First-principles data

Task: estimate the r²SCAN result for magnesium indium oxide [I4/mmm, #139].
Answer: formation energy per atom -1.7 eV atom⁻¹

Task: estimate the GGA-PBEsol result for a sheet of GaN.
Answer: electron band mass 0.25 m_0

Task: estimate the GGA-PBEsol result for Sn4As3 [R-3m].
Answer: mean atomic volume 25 Å³ per atom
In experiments on Sn4As3 (R-3m), the volume is 24.76 Å³/atom (diffraction).

Q: What does GGA-PBEsol give for fluorite-type PtAl2 [Fm-3m]?
A: The a is 5.896 Å, the density is 8.070 g/cc and the mean distance to the closest neighbouring atom is 2.553 Å.
Experimentally, it has a = 5.923 Å (polycrystal, XRD) and a density of 7.963 g/cm³ (X-ray).